Crystal	Space group	Case	Theory	Remark	Result	measured
PtVGeSi	P4mm, tetragonal	at the lattice parameters of PtNiGeSi	LDA	-	mean density of states in a window of roughly ±0.2 eV centred on E_F 0.700 states/eV per atom; average electron speed at the Fermi level 2.831 10⁵ m/s	-
Co2PtNi	Pmma	at 2 GPa	PBEsol+DMFT	-	largest long-lived d-shell local moment in the paramagnetic state 0.916 μ_B; maximum instantaneous local moment of a d shell 1.669 μ_B; mass enhancement factor 2.256	-
HfPdNi2Si4	Pm	-2.4% uniaxial strain along [001]	r2SCAN	doubtful: it relaxed to a cell whose proportions differ from the given one's by over 8%	mean density of states in a window of roughly ±0.2 eV centred on E_F 0.397 states/eV per atom; strain energy E_s 2.247 meV per atom; σ (uniaxial, tension positive) -1.983 GPa	-
rock-salt TlCl	Fm3̄m, cubic	biaxial ε_∥ = +2%, (110) plane	PBEsol	-	density 6.169 g/cc; mean nearest-neighbour distance 3.163 angstrom; minimum distance from Tl to its nearest neighbors 3.163 angstrom; longest Tl bond length in the first coordination shell 3.228 angstrom; strain perpendicular to the (110) plane -2.142 %	unstrained TlCl (NaCl structure, Fm-3m): density 6.37 g/cm³
Cs2RbRhO6	Fm-3m	+2% biaxial strain in the (001) plane	r2SCAN	-	volume per atom 19.8 Å3/atom	-
Ti₃AuIn₂	P4/mmm, tetragonal	under biaxial strain of +3% in the (001) plane, other dimensions fixed	rSCAN	-	mean density of states in a window of roughly ±0.2 eV centred on E_F 0.910 states/eV per atom	-
LaPtAl2	Cmcm	-	r2SCAN	doubtful: it includes the strain energy of another functional's geometry	ΔE_f -0.98 eV/atom	-
W₂B	I4/mcm, tetragonal	at p = 6 GPa	HSE06	-	mean density of states in a window of roughly ±0.2 eV centred on E_F 0.422 states/eV per atom	-
Au2AgPd2Zn2	C2/m	-	PBEsol	without LO-TO splitting	highest phonon wavenumber at q = 0 (without LO–TO splitting) 210 cm^-1	-
U₂Nb	P6/mmm, hexagonal	-	PBEsol	-	bulk modulus B_0 163 GPa	-
Ag₂CdGeSSe₃	Cm, monoclinic	-	PBEsol	-	volume per atom 24.8 Å3/atom	-
Fe₂NiPd	P4/mmm, tetragonal	-	r2SCAN	-	net magnetic moment μ 1.75 μ_B/atom	-
SmCr₂Si₂	I4/mmm, tetragonal	-	MACE-MPA-0 (machine-learned potential)	-	volume per atom 16.4 Å3/atom	-
Sn3Bi2Se6	P-31m	-	PBEsol	-	ΔE_f -0.35 eV/atom	-
CaFeSb2O6	R3	-	PBEsol	-	volume per atom 13.2 Å3/atom	-
Hf₂CAs	P6₃/mmc, hexagonal	-	HSE06	-	ΔE_f -1.11 eV/atom	-
LiMgFeO₃	Imm2, orthorhombic	-	LMBJ	doubtful	direction-averaged hole mass m_h (harmonic mean) 1.907 m_0	-
Sr₂Cu₂Cr₂TeS₅	Pm, monoclinic	-	r2SCAN	doubtful	m_e* 0.81 m_0	-
Ag2AlGaS4	I-4	-	PET-MAD-S 1.6+D3(BJ) (machine-learned potential)	-	C44 24.76 GPa; Voigt-Reuss-Hill Poisson ratio ν_VRH 0.365; speed of sound (longitudinal, polycrystalline) 4.582 km s⁻¹; speed of sound (shear waves, polycrystal) 2.114 km s⁻¹; θ_D from the mean sound velocity 257.0 K	-
MnAuNiAl	Pmmm, orthorhombic	at the lattice parameters of MnRhNiAl	HSE06	doubtful: it relaxed to a cell whose proportions differ from the given one's by over 8%	mean density of states in a window of roughly ±0.2 eV centred on E_F 0.283 states/eV per atom; spin polarization P close to the Fermi level -15.79 %; maximum local spin moment 4.153 μ_B	-
Bi₂Te₃	P3̄m1, trigonal	biaxial ε_∥ = +1%, (0001) plane	LDA	-	direction-averaged hole mass m_h (harmonic mean) 0.380 m_0	unstrained Bi2Te3 (R-3m): hole mass 0.2 m_e (300 K)
IFCl₂	P1̄, triclinic	-	HSE06+D3(BJ)	-	computed lowest direct band-gap energy E_dir 3.050 eV; direction-averaged hole mass m_h (harmonic mean) 2.743 m_0; modulus of rigidity (Hill average) 4.60 GPa; Hill-averaged Young's modulus 11.93 GPa; Voigt-Reuss-Hill Poisson ratio ν_VRH 0.297	-
GdYO₄	Cm, monoclinic	-	r2SCAN	-	direction-averaged hole mass m_h (harmonic mean) 1.335 m_0; maximum local spin moment 6.749 μ_B	-
Ti2Cu3	I4/mmm	+2.25% shear strain between [001] and [100]	HSE06	doubtful	strain energy E_s 1.645 meV per atom; shear stress component 1.646 GPa	-
PdO₂F	C222₁, orthorhombic	under biaxial strain of +3% in the (010) plane, other dimensions fixed	OFR2	-	mean density of states in a window of roughly ±0.2 eV centred on E_F 0.533 states/eV per atom	-
ScTaO₄	Cmmm, orthorhombic	-	PBEsol	-	bulk modulus B_0 203 GPa	-
ReSTe	Cm, monoclinic	-	LDA	-	mean density of states in a window of roughly ±0.4 eV centred on E_F 0.348 states/eV per atom	-
Ti₂AlSi₂	Immm, orthorhombic	-	LDA (VWN)	-	mean density of states in a window of roughly ±0.2 eV centred on E_F 0.519 states/eV per atom	-
beta-MgMoO₄	-	+1.5% [100] uniaxial strain	LDA	-	computed band-gap energy 3.72 eV	MgMoO4 (C2/m): optical gap 4.97 eV (the energy at which the edge's Urbach tails converge, from 100 to 500 K, by optical absorption, on a single crystal)
Zr₃Au₂	I4/mmm, tetragonal	-	r2SCAN	-	ΔE_f -0.44 eV/atom	-
SiGe₂	P6₂22, hexagonal	-	WC	-	mean density of states in a window of roughly ±0.2 eV centred on E_F 0.417 states/eV per atom	-
C₁₀H₁₂N₂	Cc, monoclinic	at p = 1.5 GPa	HSE06+D3(BJ)	-	computed lowest direct band-gap energy E_dir 3.909 eV	-